Simulation summary

ScPtNiZn (F222, #22)
functional: GGA-PBEsol
volume: 14.3 Å^3/atom

monoclinic WO3 (P21/c)
functional: HSE
volume: 13.8 Å^3/atom
observed: volume 13.22 Å³/atom (diffraction)

ordered SrSe1.5S1.5 (P1, #1)
functional: GGA-PBEsol
volume: 25.4 Å^3/atom

SrSc2O4 (P21/m)
functional: AM05
volume: 13.7 Å^3/atom

L12 Ni3Sn (Pm-3m, #221), (001) plane strained biaxially by -1.5%
functional: revTPSS
volume: 12.2 Å^3/atom
observed: unstrained Ni3Sn (Pm-3m): volume 13.03 Å³/atom (diffraction)

Lu3AgO6 (P-1, #2)
functional: SevenNet-l3i5 (machine-learned potential)
volume: 13.1 Å^3/atom

SrTiSi2O7 (Cmcm, #63), uniaxially strained by +0.75% along [001]
functional: r²SCAN
volume: 12.5 Å^3/atom

Ga6P2As3Sb (P-4m2, #115)
functional: r²SCAN
volume: 22.8 Å^3/atom

Au2Ag5 (C2/m, #12)
functional: GGA-PBEsol
volume: 16.7 Å^3/atom

Cd2GeO4 (I-42m, #121)
functional: OFR2
volume: 16.1 Å^3/atom
observed: Cd2GeO4 (Pnma): volume 13.54 Å³/atom (diffraction)

Ga3P2Sb (Imm2, #44)
functional: PET-OMat-S (machine-learned potential)
volume: 23.6 Å^3/atom

AgRhO2 (P63/mmc, #194)
functional: GGA-PBEsol
volume: 12.5 Å^3/atom